Cd2Mn3O8 in C2/m, +1.5% biaxial strain in the (010) plane by LDA -> net moment 0.69 μB/atom
Fe6TeSe5 in R3, at 8 GPa by RPBE -> net moment 0.00 μB/atom
Pb2CrN2 in I4/mmm by rev-vdW-DF2 -> net moment 0.40 μB/atom
Cu2CoInF7 in Imma by r²SCAN -> net moment 0.27 μB/atom
FePd6Ag in P4/mmm by PBE -> net moment 0.61 μB/atom
Mn3S2Se in I-4m2, -1.2% biaxial strain in the (001) plane by PBE (remark: not the ground state) -> net moment 2.48 μB/atom
hcp Co in P6_3/mmc by r²SCAN -> net moment 1.76 μB/atom; vs experimental value: saturation moment per atom = 1.72 μB (bulk)
CoPd in Cmmm, +2% uniaxial strain along [001] by PBEsol -> net moment 1.09 μB/atom; vs experimental value: unstrained CoPd (Fm-3m): saturation moment per atom = 1.16 μB (extrapolated to 0 K and infinite field, magnetic induction)
Ca2TiVO6 in P4/mmm by PBEsol -> net moment 0.05 μB/atom
KNiInF6 in Imma by r²SCAN -> net moment 0.00 μB/atom
AlB2-type HoB2 by PBEsol -> net moment 1.25 μB/atom; vs experimental value: saturation moment per atom = 3.003 μB (single crystal, 2 K, SQUID magnetization at 5 T along the easy axis)
L10-ordered MnGa, +1.5% biaxial strain in the (001) plane, other dimensions held by LAK -> net moment 1.59 μB/atom
FeNi4 in C2/m, -0.8% uniaxial strain along [100] by PBE -> net moment 1.02 μB/atom; vs experimental value: unstrained Ni0.8Fe0.2 (alloy, Fm-3m): saturation moment per atom = 1 μB
SmCo2Al3 in P6/mmm, +1% biaxial strain in the (0001) plane by PBEsol -> net moment 1.03 μB/atom
Ti2NbVO8 in Pmmm, -1% biaxial strain in the (100) plane by PBE -> net moment 0.14 μB/atom
Mn3TeO6 in R-3, -1.5% biaxial strain in the (11-20) plane by PBEsol (remark: not the ground state) -> net moment 1.50 μB/atom
FeNiZnSn in P4mm by rSCAN -> net moment 0.68 μB/atom
CsMnI3 in P6_3/mmc, -3.6% biaxial strain in the (0001) plane, other dimensions held by PBE -> net moment 0.00 μB/atom
MgFeAu in Amm2, at 5 GPa by PBE -> net moment 0.83 μB/atom
TiNbO4 in P21/c by PBE -> net moment 0.14 μB/atom
CrFe2Ni in P4mm by r²SCAN -> net moment 1.36 μB/atom
BaYCuCoO5 in P4mm, +3% uniaxial strain along [100], other dimensions held by PBEsol (remark: doubtful: a control may not isolate what it is meant to, or may not be quite as described) -> net moment 0.04 μB/atom
FeCo2 in C2/m, +0.75% uniaxial strain along [001] by PBEsol -> net moment 1.89 μB/atom
BaCo2Bi2O in P4/mmm, -0.75% biaxial strain in the (001) plane by PBEsol -> net moment 0.54 μB/atom